DFT (r2SCAN) predicts that Heusler Pd<sub>2</sub>ZrIn has a B<sub>0</sub> of 152 GPa.
DFT (r2SCAN) gives Hf4N [Pm-3m] a B<sub>0</sub> of 153 GPa.
DFT (r2SCAN) gives Ca<sub>2</sub>FePt<sub>3</sub>Ge<sub>4</sub> [P-4m2, tetragonal] a number of electrons in occupied 3d states per Fe atom of 6.7, a Fe 3d-band center vs. E<sub>F</sub> (occupied states) of -2.71 eV, a number of electrons in occupied 5d states per Pt atom of 9.0, a Pt 5d-band center vs. E<sub>F</sub> (occupied states) of -4.00 eV, a number of electrons in occupied 4s states per Ge atom of 1.5 and a Ge 4s-band center vs. E<sub>F</sub> (occupied states) of -9.09 eV.
DFT (r2SCAN) gives Sr2Mg3Pd2 [C2/m] a volume-normalised absorption cross-section of a small spherical particle in water over 400–700 nm of 36 μm²/μm³ and a volume-normalised absorption cross-section of a small spherical particle in water over 700–1350 nm of 4.7 μm²/μm³.
r2SCAN+rVV10 gives PuB<sub>2</sub>O<sub>6</sub> [C2, monoclinic] a net magnetic moment μ of 0.2 μ_B/atom.
DFT (r2SCAN) gives ThCr2Si2-type TlCo2S2 [I4/mmm] an electric field gradient (EFG) V<sub>zz</sub> at sulfur nuclei of -0.53 ×10²¹ V/m², an EFG asymmetry parameter η at the S site of 0.00, an absolute value of the nuclear quadrupole coupling constant of sulfur of 0.894 MHz and a highest NQR transition frequency for S of 0.447 MHz.
DFT (r2SCAN) predicts that Ca<sub>3</sub>LaIn<sub>4</sub> [P4/mmm, tetragonal] has an enthalpy of formation of -0.6 eV per atom.
DFT (r2SCAN) predicts that Y2Al2Ge3 [C2/m] has a B<sub>0</sub> of 76 GPa.
hybrid DFT (HSE06) gives Sr2ZrOsO6 [C2/m] a calculated direct band gap of 1.40 eV.
DFT (r2SCAN) gives LaMnZn<sub>11</sub> [C2/m, monoclinic] a net magnetic moment μ of 0.0 μ_B/atom.
DFT (r2SCAN) gives RhAl<sub>4</sub>Ge [I4<sub>1</sub>/amd, tetragonal] an atomic volume of 17 Å^3/atom.
DFT (r2SCAN) gives Ta<sub>6</sub>NbAl [Cmmm, orthorhombic] an electric field gradient (EFG) V<sub>zz</sub> at niobium nuclei of 6.40 ×10²¹ V/m², an EFG asymmetry parameter η at the Nb site of 0.51, an absolute value of the nuclear quadrupole coupling constant of niobium of 49.5 MHz, a highest NQR transition frequency for Nb of 8.07 MHz, an electric field gradient (EFG) V<sub>zz</sub> at aluminum nuclei of -0.69 ×10²¹ V/m² and an EFG asymmetry parameter η at the Al site of 0.59.
DFT (r2SCAN) gives GdGaO<sub>3</sub> [R-3c, rhombohedral] a mass density of 8.19 g cm⁻³.
DFT (r2SCAN) predicts that Ca<sub>4</sub>Rh<sub>4</sub>Si<sub>3</sub> [C2/c, monoclinic] has an enthalpy of formation of -0.8 eV per atom.
DFT (r2SCAN) predicts that CaCo<sub>2</sub>GeC [Cmcm, orthorhombic] has a mean Ca Bader volume of 11.8 Å3, a mean Co Bader volume of 12.9 Å3, a mean Ge Bader volume of 17.3 Å3 and a mean C Bader volume of 12.9 Å3.
DFT (r2SCAN) predicts that CaY2Zn [P4/mmm] has an unscreened plasma frequency of 1.39 eV, a root mean square (RMS) electron velocity on the Fermi surface of 2.05 ×10⁵ m/s, an electrical resistivity times electron MFP of 66.4 ×10⁻¹⁶ Ω m², a minimum plasma energy ħω_p of 1.38 eV, a largest intraband plasma frequency of 1.41 eV and a best-axis ρλ of 64.7 ×10⁻¹⁶ Ω m².
DFT (r2SCAN) gives Ni<sub>3</sub>In<sub>4</sub> [C2/m, monoclinic] a C<sub>46</sub> of 14.4 GPa.
DFT (r2SCAN) predicts that Hf2ZnSi [P21/m] has an ε<sub>2</sub>^inter(3 eV) of 12 and an ε<sub>2</sub>^inter(5 eV) of 9.1.
r2SCAN+rVV10 gives Cl5 K2 Rb1 Tl2 [Immm, No. 71] an electron effective mass for density of states calculations of 2.1 m0, an effective density of states at the conduction band edge at 300 K of 7.8e+19 cm^-3, an energy offset of the second conduction band from the first of 0.43 eV, a hole eff. mass of 0.99 m0, a hole DOS effective mass of 3.4 m0 and a 300 K effective density of valence-band states N<sub>V</sub> of 1.6e+20 cm^-3.
DFT (r2SCAN) predicts that MnAg<sub>2</sub>Zn<sub>4</sub> [Cmmm, orthorhombic] has a net magnetic moment μ of 0.5 μ_B/atom.
r2SCAN+rVV10 predicts that Bi2Se3 [C2/m] has an atomic volume of 30 Å^3/atom. Experiment gives Bi2Se3 (R-3m) a volume of 28.38 Å³/atom (diffraction).
DFT (r2SCAN) predicts that Zr<sub>2</sub>Ni<sub>4</sub>Al<sub>3</sub> [Cmce, orthorhombic] has an electric field gradient (EFG) V<sub>zz</sub> at zirconium nuclei of 5.50 ×10²¹ V/m², an EFG asymmetry parameter η at the Zr site of 0.61, an absolute value of the nuclear quadrupole coupling constant of zirconium of 23.4 MHz and a highest NQR transition frequency for Zr of 6.61 MHz.
r2SCAN+rVV10 predicts that Sr8InBi5 [I-4] has a mean Sr Bader volume of 22.4 Å3, a mean In Bader volume of 54.1 Å3 and a mean Bi Bader volume of 57.5 Å3.
DFT (r2SCAN) predicts that LaTiSn3 [P63/mmc] has an electric field gradient (EFG) V<sub>zz</sub> at lanthanum nuclei of -0.61 ×10²¹ V/m², an EFG asymmetry parameter η at the La site of 0.00, an absolute value of the nuclear quadrupole coupling constant of lanthanum of 3.05 MHz, a highest NQR transition frequency for La of 0.654 MHz, an electric field gradient (EFG) V<sub>zz</sub> at titanium nuclei of -3.66 ×10²¹ V/m² and an EFG asymmetry parameter η at the Ti site of 0.00.
hybrid DFT (HSE06) predicts that BaCaMnSe<sub>3</sub> [Cmcm, orthorhombic] has a calculated band gap of 2.6 eV.
DFT (r2SCAN) gives Na<sub>2</sub>LaPaS<sub>4</sub> [P2/m, monoclinic] a shortest Pa–S distance of 2.80 Å, a shortest La–S distance of 2.89 Å and a shortest Na–S distance of 2.91 Å.
DFT (r2SCAN) gives Cu<sub>2</sub>PSe<sub>3</sub> [Imm2, orthorhombic] an optical reflectivity R at 450 nm of 32 %, an optical reflectivity R at 550 nm of 33 %, an optical reflectivity R at 633 nm of 36 % and an optical reflectivity R at 650 nm of 36 %.
DFT (r2SCAN) gives Ti<sub>2</sub>Cr<sub>2</sub>AlC<sub>3</sub> [P6<sub>3</sub>/mmc, hexagonal] an absolute value of the nuclear quadrupole coupling constant of chromium of 5.22 MHz, a highest NQR transition frequency for Cr of 2.66 MHz, an electric field gradient (EFG) V<sub>zz</sub> at aluminum nuclei of -4.14 ×10²¹ V/m², an EFG asymmetry parameter η at the Al site of 0.00, an absolute value of the nuclear quadrupole coupling constant of aluminum of 14.7 MHz and a highest NQR transition frequency for Al of 4.41 MHz.
DFT (r2SCAN) gives Y<sub>2</sub>Ru<sub>2</sub>In<sub>3</sub> [C2/m, monoclinic] an ε<sub>2</sub>^inter(0.5 eV) of 58, an ε<sub>2</sub>^inter(0.75 eV) of 43, an ε<sub>2</sub>^inter(1 eV) of 35, an ε<sub>2</sub>^inter(1.25 eV) of 27, an ε<sub>2</sub>^inter(1.5 eV) of 21 and an ε<sub>2</sub>^inter(2 eV) of 15.
DFT (r2SCAN) predicts that Y<sub>2</sub>Pd<sub>3</sub>Ga<sub>5</sub> [Ibam, orthorhombic] has an enthalpy of formation of -0.8 eV per atom.
DFT (r2SCAN) predicts that CuNi2SeS2 [Cmc21] has a mean net atomic charge of Cu from Bader analysis of 0.55 e, a mean net atomic charge of Ni from Bader analysis of 0.66 e, a mean net atomic charge of Se from Bader analysis of -0.48 e and a mean net atomic charge of S from Bader analysis of -0.70 e.
DFT (r2SCAN) gives Zr<sub>2</sub>Ti<sub>4</sub>Zn<sub>3</sub>C<sub>3</sub> [C2/c, monoclinic] a number of electrons in occupied 4d states per Zr atom of 3.1, a Zr 4d-band center vs. E<sub>F</sub> (occupied states) of -2.31 eV, a number of electrons in occupied 3d states per Ti atom of 2.9, a Ti 3d-band center vs. E<sub>F</sub> (occupied states) of -2.12 eV, a number of electrons in occupied 3d states per Zn atom of 9.9 and a Zn 3d-band center vs. E<sub>F</sub> (occupied states) of -6.99 eV.